{"compound": "Ta2NbCN2", "space_group": "Amm2", "system": "(010) surface, 13.7 Å film", "method": "DFT-r2SCAN", "DOS within ~0.2 eV of E_F [states/eV per atom]": 0.338}
{"compound": "TaNbB2", "space_group": "Amm2", "method": "DFT-PBEsol", "a-axis length [Å]": 3.148, "cell parameter along the b axis [Å]": 3.269, "lattice constant c [Å]": 8.665, "D_calc [g cm⁻³]": 11.00, "mean distance to the closest neighbouring atom [Å]": 2.135, "shortest interatomic contact [Å]": 1.882}
{"compound": "BN", "space_group": "P-6m2", "system": "sheet, 3 layers", "method": "rev-vdW-DF2", "ionization potential (IP) [eV]": 6.0}
{"compound": "ZrMoN2", "space_group": "P-6m2", "method": "DFT-PBEsol", "mean atomic volume [Å³/atom]": 11}
{"compound": "Hf3Si3N8", "space_group": "R3, No. 146", "system": "neutral N monovacancy (next to 1 Si), 28-atom cell", "method": "WC", "net spin magnetic moment per cell [μ_B]": 1, "largest on-site spin moment [μ_B]": 0.291}
{"compound": "Al2SbAs", "space_group": "P-4m2, No. 115", "method": "DFT-PBEsol", "remark": "doubtful", "ε(0)": 13}
{"compound": "YNbO4", "space_group": "P21, No. 4", "system": "neutral O monovacancy (site 4 of 4), 24-atom cell", "method": "DFT-PBE", "theoretical maximum bandgap in the neighbourhood of the Fermi energy [eV]": 2.199, "theoretical E_gap (HOMO-LUMO) [eV]": 0.206, "measured": "YNbO4 (C2/c): optical gap = 4.4 eV (at an unstated temperature, from Tauc plots of transmittance, on a single crystal)"}
{"compound": "AlInSc2O6", "space_group": "R3", "method": "WC", "theoretical bandgap [eV]": 3.5}
{"compound": "Mg2TiSiO6", "space_group": "R3, No. 146", "system": "neutral Mg-on-Ti antisite defect, 40-atom cell, from the pure elements", "method": "DFT-PBE", "E_form [eV]": 6.2}
{"compound": "chalcopyrite CdGeAs2", "space_group": "I-42d", "system": "(110) surface, 12.6 Å film", "method": "DFT-PBE", "EA [eV]": 4.3}
{"compound": "Pb3CdTe4", "space_group": "C2/m", "method": "DFT-PBE", "remark": "doubtful: the gap is so narrow that the bands may be inverted", "m_e* [m₀]": 0.15}
{"compound": "WMoS2Te2", "space_group": "P3m1, No. 156", "system": "N-on-S substitution (next to 3 Mo), 1 in 8", "method": "SevenNet-0 (machine-learned potential)", "remark": "doubtful: it includes the strain energy of another functional's geometry", "substitution energy E_sub [eV]": 1.6}
{"compound": "ScSbSeTe2", "space_group": "R3m, No. 160", "system": "Bi-on-Te substitution (next to 3 Sc), 1 in 14", "method": "PBE+D3(BJ)", "a-axis length [Å]": 4.041, "lattice constant c [Å]": 29.24, "mean dopant–neighbour distance over the 3 closest atoms [Å]": 3.008, "change in cell volume per atom [%]": -0.597}
{"compound": "MgCdZnO3 (11-20) surface", "space_group": "P3m1, No. 156", "system": "6.3 Å film", "method": "SevenNet-0 (machine-learned potential)", "surface formation energy [J/m²]": 1.1}
{"compound": "PtTe", "space_group": "R-3m, No. 166", "system": "Sb-on-Pt substitution, 1 in 14", "method": "PBE+D3(BJ)", "DOS within ~0.4 eV of E_F [states/eV per atom]": 0.478}
{"compound": "In2SeS", "space_group": "R3m, No. 160", "system": "two-dimensional (2D) nanosheet, 2 layers", "method": "PET-OMat-S+D3(BJ) (machine-learned potential)", "cleavage energy E_cl [J/m²]": 0.3}